At the DFT (PBE) level, IrSn2 [Fm-3m] (under 1 GPa pressure) shows a mean atomic volume of 22.3 Å^3/atom. Measurements on IrSn2 (Fm-3m) at ambient pressure find a volume of 21.22 Å³/atom (diffraction). According to DFT (r2SCAN), rutile vanadium(IV) oxide [P42/mnm] has a mean atomic volume of 9.7 Å^3/atom. As measured, it has a volume of 9.77 Å³/atom (diffraction). At the DFT (LDA) level, Mn2Pd3Ni3 [P-4m2] shows a mean atomic volume of 12.1 Å^3/atom. According to MACE-MPA-0 (machine-learned potential), GaSbSeTe2 [Imm2] has a mean atomic volume of 28.1 Å^3/atom. According to DFT (PBE), ordered Ge0.5Sn0.5N [R-3m] (under 5 GPa pressure) has a mean atomic volume of 12.7 Å^3/atom. According to GFN1-xTB (tight binding), BAl5As6 [Pmm2] has a mean atomic volume of 20.1 Å^3/atom. At the RPBE level, SrAl2HfO6 [R32] (at 4.5 GPa) shows a mean atomic volume of 10.5 Å^3/atom. According to MACE-MPA-0 (machine-learned potential), Pb7CaZr8O24 [Pm-3m] has a mean atomic volume of 14.8 Å^3/atom. At the PET-OMat-S (machine-learned potential) level, Sn3Si2GeS12 [P2] (at 2.5 GPa) shows a mean atomic volume of 23.5 Å^3/atom. According to PET-MAD-S 1.6 (machine-learned potential), indium gallium zinc oxide [R3m] has a mean atomic volume of 11.6 Å^3/atom. At the PET-OMAD-S+D3(BJ) (machine-learned potential) level, SnCl4 [P2/c] shows a mean atomic volume of 25.1 Å^3/atom. At the DFT (PBE) level, Hf2Fe4InAs [R-3m] shows a mean atomic volume of 14.3 Å^3/atom.